Calculated properties

PBE predicts that La2GeP2O2 [P-4m2] has a formation energy of -1.92 eV per atom. r2SCAN predicts that KMnInS3 [R3m] has a theoretical least direct gap of 1.94 eV. PBE predicts that RbMgAs [No. 129] has a magnetic moment of 0.00 μB per atom. r2SCAN predicts that SrBeGe [P4/nmm] has a magnetic moment of 0.00 μB per atom. HSE06 gives Lu2TaO5(OH) [No. 7] a theoretical least direct gap of 5.78 eV, a density of 9.09 g/cm³ and an energy above competing phases of 45 meV/atom. r2SCAN predicts that Rb3Cu3P2 [No. 166] has a density of 4.12 g/cm³, an energy above competing phases of -40 meV/atom and a cohesive energy of 2.97 eV/atom. r2SCAN gives KTaB2O6 [No. 8] a density of 4.07 g/cm³, an energy above competing phases of 15 meV/atom and a cohesive energy of 6.59 eV/atom. r2SCAN predicts that CaTaN2 [R-3m] has a formation energy of -1.44 eV per atom. Experimentally, it has a formation enthalpy of -643.7 kJ/mol (powder, high-temperature oxide melt drop solution calorimetry). r2SCAN+rVV10 predicts that sodium hydroxide [No. 160] has a formation energy of -1.42 eV per atom. When NaOH (rhombic, Cmcm) is measured, the formation enthalpy is -425 kJ/mol, or -1.47 eV/atom (298 K). r2SCAN+rVV10 predicts that Yb2LuCuSe4 [No. 36] has a volume of 22.7 Å³ per atom. r2SCAN+U gives Mn3Fe2F12 [No. 3] a density of 3.92 g/cm³ and an energy above competing phases of 29 meV/atom. r2SCAN+U+V gives chromous chloride [No. 58] (element: Cr) a mean U by linear response in r2SCAN of 5.22 eV and a mean V to the ligands by linear response in r2SCAN of 0.14 eV. r2SCAN+rVV10 gives ordered Cs1.5Na0.5Pb4O9 [No. 12] a bulk modulus of 68 GPa. r2SCAN+U predicts that K2CuCrF6 [No. 225] has a theoretical least direct gap of 1.23 eV. PBE predicts that orthorhombic dicalcium stannide has a density of 3.43 g/cm³, a cohesive energy of 2.98 eV/atom and a states at Fermi level of 0.03 per eV per atom. As measured, Ca2Sn (Pnma) has a density of 3.47 g/cm³ (single crystal, 273 K). r2SCAN predicts that tetragonal Rh2MnSb has a density of 10.38 g/cm³, a cohesive energy of 4.66 eV/atom and a states at Fermi level of 0.32 per eV per atom.